With PBE, we obtain for polarite (BiPd) (+0.5% (001) biaxial strain) an a-axis lattice constant of 8.968 Å, a cell length b of 7.357 Å, a c of 10.70 Å, a crystal density of 11.87 g/cm³, a mean nearest-neighbour (NN) spacing of 2.899 Å and a shortest center-to-vertex distance in the Pd coordination polyhedron of 2.883 Å. Experimentally, BiPd (Cmc21) has a = 8.707, b = 7.203, c = 10.662 Å (diffraction, on the paper's own axes). Experimentally, unstrained BiPd (sobolevskite, P63/mmc) has a density of 11.88 g/cm³ (X-ray density).

Calculations on AgAuO (Cmme) with PBEsol yield an a-axis lattice constant of 6.359 Å, a cell length b of 7.606 Å, a c of 4.244 Å, a crystal density of 10.38 g/cm³, a mean nearest-neighbour (NN) spacing of 2.034 Å and a shortest center-to-vertex distance in the Au coordination polyhedron of 1.996 Å.

Calculations on the cesium potassium molybdenum fluoride CsKMoF₆ (F-43m) (ε_[111] = +1.6%, uniaxial) with LDA yield an a-axis lattice constant of 8.477 Å, a crystal density of 4.166 g/cm³, a mean nearest-neighbour (NN) spacing of 2.174 Å, a shortest center-to-vertex distance in the F coordination polyhedron of 1.943 Å, a largest F–ligand distance in the first coordination shell of 1.944 Å and an average Poisson strain of -0.545 %.

With PBE+D3(BJ), we obtain for ZrPCl (P3m1) (-0.8% biaxial strain in the (0001) plane) an a-axis lattice constant of 3.633 Å, a c of 5.942 Å, a crystal density of 3.855 g/cm³, a mean nearest-neighbour (NN) spacing of 2.569 Å, a shortest center-to-vertex distance in the Zr coordination polyhedron of 2.498 Å and a largest Zr–ligand distance in the first coordination shell of 2.711 Å.

Calculations on NaCoAlF6 (P321) with PBE+U yield an a-axis lattice constant of 8.808 Å and a c of 4.754 Å.

With PBEsol, we obtain for ordered Ta₀.₂₅Nb₀.₇₅O₂ (Cmmm) (+2% (001) biaxial strain) an a-axis lattice constant of 7.090 Å, a cell length b of 7.101 Å, a c of 5.681 Å, a crystal density of 6.824 g/cm³, a mean nearest-neighbour (NN) spacing of 2.040 Å and a shortest center-to-vertex distance in the O coordination polyhedron of 2.032 Å.

With PBE, we obtain for ordered Cd₀.₅Zn₀.₅Se₀.₅Te₀.₅ (Pmm2) (-1.6% (100) biaxial strain) an a-axis lattice constant of 4.400 Å, a cell length b of 4.317 Å, a c of 6.118 Å, a crystal density of 5.492 g/cm³, a mean nearest-neighbour (NN) spacing of 2.599 Å and a shortest center-to-vertex distance in the Zn coordination polyhedron of 2.543 Å.

With PBE+D3(BJ), we obtain for the tantalum tungsten molybdenum sulfide TaWMo₂S₈ (Pmm2) (ε_[100] = +2.4%, uniaxial) an a-axis lattice constant of 3.267 Å, a cell length b of 11.94 Å, a c of 5.502 Å, a crystal density of 6.289 g/cm³, a mean nearest-neighbour (NN) spacing of 2.409 Å and a shortest center-to-vertex distance in the S coordination polyhedron of 2.401 Å.

With PBE, we obtain for the lanthanum nickel silicide La₃Ni₈Si₆ (Fmmm) an a-axis lattice constant of 5.650 Å, a cell length b of 9.744 Å and a c of 18.97 Å.

Calculations on TiRuBi (P-62m) (at 2 GPa) with PBEsol yield an a-axis lattice constant of 6.775 Å, a c of 4.107 Å, a crystal density of 10.92 g/cm³ and a mean nearest-neighbour (NN) spacing of 2.706 Å.

With LDA, we obtain for NaYAsBr (R3m) (-2% (0001) biaxial strain) an a-axis lattice constant of 4.041 Å, a c of 20.96 Å, a crystal density of 4.483 g/cm³, a mean nearest-neighbour (NN) spacing of 2.820 Å, a shortest center-to-vertex distance in the Y coordination polyhedron of 2.701 Å and a largest Y–ligand distance in the first coordination shell of 3.030 Å.

Calculations on SnSi4Ge5 (I-4) (+1% uniaxial strain along [001]) with r2SCAN yield an a-axis lattice constant of 8.906 Å, a c of 5.712 Å, a crystal density of 4.356 g/cm³, a mean nearest-neighbour (NN) spacing of 2.426 Å, a shortest center-to-vertex distance in the Si coordination polyhedron of 2.402 Å and a largest Si–ligand distance in the first coordination shell of 2.425 Å.

Calculations on ordered Hf₀.₅Zr₀.₅C (P4/mmm) (ε_[001] = -0.5%, uniaxial) with PBE yield an a-axis lattice constant of 3.313 Å, a c of 4.656 Å, a crystal density of 9.544 g/cm³, a mean nearest-neighbour (NN) spacing of 2.328 Å, a shortest center-to-vertex distance in the Hf coordination polyhedron of 2.328 Å and a largest Hf–ligand distance in the first coordination shell of 2.343 Å.

With PBEsol, we obtain for the tin tungsten oxide SnWO₅ (I4mm) (under an applied pressure of 5 GPa) an a-axis lattice constant of 5.278 Å, a c of 8.986 Å, a crystal density of 5.075 g/cm³, a mean nearest-neighbour (NN) spacing of 1.843 Å, a shortest center-to-vertex distance in the Sn coordination polyhedron of 1.959 Å and a largest Sn–ligand distance in the first coordination shell of 1.971 Å.

With PBE, we obtain for B1 NaBr an a-axis lattice constant of 6.036 Å, a crystal density of 3.107 g/cm³ and a mean nearest-neighbour (NN) spacing of 3.018 Å. As measured, NaBr (Fm-3m) has a = 5.973 Å (299 K, X-ray diffraction) and a density of 3.21 g/cm³ (NaCl type).

Calculations on TiTaNb5Ru7 (Amm2) with PBE yield an a-axis lattice constant of 3.079 Å, a cell length b of 4.457 Å, a c of 32.33 Å, a crystal density of 10.49 g/cm³, a mean nearest-neighbour (NN) spacing of 2.661 Å and a shortest center-to-vertex distance in the Ru coordination polyhedron of 2.565 Å.

Calculations on ScTaMn4 (P-6m2) with PBEsol yield an a-axis lattice constant of 4.773 Å, a c of 7.868 Å, a crystal density of 9.537 g/cm³, a mean nearest-neighbour (NN) spacing of 2.493 Å, a shortest center-to-vertex distance in the Sc coordination polyhedron of 2.799 Å and a largest Sc–ligand distance in the first coordination shell of 2.929 Å.

With r2SCAN, we obtain for marcasite-type RuSb2 (Pnnm) (-1% biaxial strain in the (001) plane) an a-axis lattice constant of 5.917 Å, a cell length b of 6.646 Å, a c of 3.232 Å, a crystal density of 9.004 g/cm³, a mean nearest-neighbour (NN) spacing of 2.618 Å and a shortest center-to-vertex distance in the Ru coordination polyhedron of 2.618 Å. In the lab, RuSb2 (Pnnm) shows a = 5.951, b = 6.674, c = 3.179 Å (X-ray diffraction, on the paper's own axes). In the lab, unstrained RuSb2 (loellingite, Pnnm) shows a density of 9.063 g/cm³ (298 K).

Calculations on WSnS₃Se (P3m1) with PBE+D3(BJ) yield an a-axis lattice constant of 3.398 Å, a c of 12.09 Å, a crystal density of 6.559 g/cm³ and a mean nearest-neighbour (NN) spacing of 2.525 Å.

With rev-vdW-DF2, we obtain for the gallium nitride Ga₄N (P-43m) an a-axis lattice constant of 4.381 Å, a crystal density of 5.786 g/cm³ and a mean nearest-neighbour (NN) spacing of 2.032 Å.

Calculations on the Ni-Ag-Cu compound NiAgCu₂ (R3m) (ε_[0001] = +1%, uniaxial) with PBE yield an a-axis lattice constant of 2.668 Å, a c of 25.91 Å, a crystal density of 9.160 g/cm³, a mean nearest-neighbour (NN) spacing of 2.564 Å, a shortest center-to-vertex distance in the Ag coordination polyhedron of 2.668 Å and a largest Ag–ligand distance in the first coordination shell of 2.793 Å.

With PBEsol, we obtain for 8H-ZnS (starting from P63mc structure 1) an a-axis lattice constant of 3.788 Å, a c of 24.77 Å, a crystal density of 4.206 g/cm³, a mean nearest-neighbour (NN) spacing of 2.320 Å and a minimum pair distance r_min around Zn sites of 2.319 Å. Experiment gives ZnS (P63mc) a = 3.82, c = 24.96 Å (8H). Experiment gives ZnS (wurtzite, P63mc) a density of 4.1 g/cm³ (synthetic).

Calculations on the potassium iron fluoride K₃Fe₂F₉ (P-62c) with PBE+U yield an a-axis lattice constant of 5.957 Å and a c of 14.58 Å.

Calculations on TaSi₂C₃ (P3m1) (-1.6% (0001) biaxial strain) with r2SCAN yield an a-axis lattice constant of 3.121 Å, a c of 16.12 Å, a crystal density of 6.671 g/cm³, a mean nearest-neighbour (NN) spacing of 1.928 Å, a shortest center-to-vertex distance in the Ta coordination polyhedron of 2.026 Å and a largest Ta–ligand distance in the first coordination shell of 2.157 Å.

With PBE+U, we obtain for the cesium cobalt iron fluoride CsCoFeF₆ (C2/c) an a-axis lattice constant of 10.55 Å, a cell length b of 10.64 Å, a c of 7.423 Å and a cell angle beta (conventional cell) of 134.5 degrees.

With LDA, we obtain for the tungsten aluminum carbide W₃AlC₂ (P6₃/mmc) (+1.5% (0001) biaxial strain) an a-axis lattice constant of 3.064 Å, a c of 18.09 Å, a crystal density of 13.61 g/cm³, a mean nearest-neighbour (NN) spacing of 2.217 Å, a shortest center-to-vertex distance in the W coordination polyhedron of 2.085 Å and a largest W–ligand distance in the first coordination shell of 2.174 Å.

Calculations on MnP-type NiGe with PBEsol yield an a-axis lattice constant of 5.321 Å, a cell length b of 3.442 Å, a c of 5.735 Å, a crystal density of 8.304 g/cm³ and a mean nearest-neighbour (NN) spacing of 2.324 Å. Experiment gives NiGe (Pnma) a = 5.381, b = 3.428, c = 5.811 Å (on the paper's own axes).

Calculations on CoAgAlAs (Pm) (-2.25% biaxial strain in the (001) plane) with PBE yield an a-axis lattice constant of 6.479 Å, a cell length b of 2.923 Å, a c of 6.782 Å, a crystal density of 7.288 g/cm³, a mean nearest-neighbour (NN) spacing of 2.444 Å and a shortest center-to-vertex distance in the Ag coordination polyhedron of 2.632 Å.

With PBE, we obtain for ordered Mg₀.₂Zn₀.₈O (R3m) (+1.5% (0001) biaxial strain) an a-axis lattice constant of 3.321 Å, a c of 39.52 Å, a crystal density of 4.829 g/cm³, a mean nearest-neighbour (NN) spacing of 2.007 Å, a shortest center-to-vertex distance in the Mg coordination polyhedron of 1.997 Å and a largest Mg–ligand distance in the first coordination shell of 2.005 Å.

With PBE, we obtain for the cesium gold copper chloride CsAuCuCl₃ (Ama2) (ε_[100] = -1.6%, uniaxial) an a-axis lattice constant of 5.838 Å, a cell length b of 14.07 Å, a c of 9.255 Å, a crystal density of 4.365 g/cm³, a mean nearest-neighbour (NN) spacing of 2.547 Å and a shortest center-to-vertex distance in the Cu coordination polyhedron of 2.265 Å.

With r2SCAN, we obtain for high-temperature clinoenstatite (MgSiO₃) (C2/c) (+3% (001) biaxial strain) an a-axis lattice constant of 10.37 Å, a cell length b of 8.962 Å, a c of 5.274 Å, a crystal density of 2.982 g/cm³, a mean nearest-neighbour (NN) spacing of 1.702 Å and a shortest center-to-vertex distance in the Mg coordination polyhedron of 2.004 Å. As measured, unstrained MgSiO3 (high clinoenstatite (triclinic)) has a density of 3.075 g/cm³ (298 K).

With rev-vdW-DF2, we obtain for ordered Sn₀.₅Si₁.₅GeC (P3m1) an a-axis lattice constant of 3.089 Å, a c of 31.03 Å, a crystal density of 4.821 g/cm³ and a mean nearest-neighbour (NN) spacing of 2.211 Å.